PBE+D3(BJ) run on Hf2ZrSe4Te2 in C2/m, No. 12, +3.6% biaxial (100) strain at constant perpendicular cell length (remark: doubtful: the gap is so narrow that the bands may be crossed or inverted) finished: computed smallest direct gap = 0.265 eV
PBE+D3(BJ) run on ordered GaP0.4As0.6 in R3m, No. 160, +0.75% [11-20] uniaxial strain finished: computed smallest direct gap = 0.801 eV; vs experiment: unstrained GaP0.4As0.6 (alloy, F-43m): band gap 1.91 eV (300 K)
GW (G0W0 from PBE) run on 1T-SnSe2 in P-3m1, No. 164, -2.25% [0001] uniaxial strain finished: computed smallest direct gap = 1.066 eV; vs experiment: unstrained SnSe2 (P-3m1): smallest direct gap 1.62 eV (optical measurement)
DFT (r2SCAN) run on BaZrTi2O7 in Imma, No. 74 finished: computed smallest direct gap = 2.869 eV
PBE0@PBE run on ordered W0.5Mo0.5O3 in P21, No. 4 finished: computed smallest direct gap = 3.637 eV
HSE06@PBE run on ordered In0.25Ga0.75Se0.75S0.25 in P3m1, No. 156 finished: computed smallest direct gap = 1.413 eV
DFT (PBEsol) run on cubic K2SnBr6, same cell size and shape as K2SeBr6 finished: computed smallest direct gap = 0.897 eV
HSE06@PBE run on GeSb2Te4, atomically thin sheet, uniaxial strain εxx = -1%, x ∥ shortest lattice vector finished: computed smallest direct gap = 1.159 eV